Simulation summary

- BInPSb (P3m1), uniaxially strained by -3.6% along [1-100]: MACE-MPA-0 (machine-learned potential) volume 22.0 Å³ per atom
- lacunar spinel GaNb4S8, P = 4 GPa: MACE-MPA-0 (machine-learned potential) volume 18.9 Å³ per atom [expt.: GaNb4S8 (F-43m) at ambient pressure: volume 19.15 Å³/atom (50 K, diffraction)]
- C6H11I3N2O (P21/c): PET-OMat-S (machine-learned potential) volume 15.9 Å³ per atom [expt.: volume 13.64 Å³/atom (150 K, diffraction)]
- Hf4InSn (Cmmm): GGA-PBEsol volume 21.2 Å³ per atom
- Hf-Ta-Mn compound HfTa2Mn3 (I4/mmm), I4/mmm atomic arrangement with 67% mixed pairs: GGA-PBEsol volume 14.3 Å³ per atom
- Mn3Se4 (Fd-3m): r²SCAN (remark: not the ground state) volume 22.4 Å³ per atom
- CsCl-type CoSi (Pm-3m), no spin: GGA-PBEsol volume 10.5 Å³ per atom
- AlGaNAs (Pmm2): r²SCAN volume 16.1 Å³ per atom
- As3GaIn7Sb5 (P3m1), P = 2 GPa: GGA-PBEsol volume 30.3 Å³ per atom
- Cr2MoCo5 (Cmmm): r²SCAN volume 11.0 Å³ per atom
- europium strontium titanium oxide (EuSrTi2O6) (I-42m): mBEEF volume 11.9 Å³ per atom
- barium zirconium sulfide (Ba2Zr2S5) (P4/mmm): LDA volume 24.4 Å³ per atom
- Hg2Cd4S3Se3 (P3m1): GGA-PBEsol volume 26.7 Å³ per atom
- tin silicide (Sn3Si) (Pmma): MACE-MPA-0 (machine-learned potential) volume 31.2 Å³ per atom
- Ru-Rh-Co-Al compound RuRh2CoAl4 (R-3m): GGA-PBEsol volume 12.7 Å³ per atom
- Mg-Ti-Fe compound MgTi3Fe4 (R-3m): EAM (force field) volume 14.8 Å³ per atom
- silver aluminum bismuth selenide (AgAl3Bi2Se2) (P-4m2), P = 3 GPa: MS-PBEl volume 27.2 Å³ per atom
- Al6C3N2 (R-3m), P = 3 GPa: r²SCAN volume 11.0 Å³ per atom [expt.: Al6C3N2 (R-3m) at ambient pressure: volume 11.08 Å³/atom (diffraction)]
- Cu2B2S3Se (P1): GGA-PBEsol volume 14.4 Å³ per atom
- C5Ge6Si5 (Cm), P = 2 GPa: SevenNet-0 (machine-learned potential) volume 14.4 Å³ per atom
- La-Au compound La3Au2 (R-3c): HSE volume 30.4 Å³ per atom
- Pt-Sn compound PtSn4 (P3121): r2SCAN+rVV10 volume 23.9 Å³ per atom [expt.: PtSn4 (Ccce): volume 23.39 Å³/atom (diffraction)]
- Al2Cd2F2GeO8Si (C2), uniaxially strained by -0.8% along [010]: HSE volume 11.0 Å³ per atom
- In3Al4P4As3 (R3m), at 6 GPa: GGA-PBEsol volume 21.9 Å³ per atom